Calculated properties

[r2SCAN] cobalt monoboride (P63/mmc, no. 194): volume = 8 Å³ per atom [measured: CoB (Pnma): volume = 7.86 Å³/atom (diffraction)]
[r2SCAN] scheelite-type thallium pertechnetate: volume = 18 Å³ per atom
[r2SCAN] alpha-AgGaO2 (R-3m), (01-12) surface: surface energy = 0.8 J/m²
[r2SCAN+rVV10] Sc2Rh3Bi (P4/mmm): volume = 17 Å³ per atom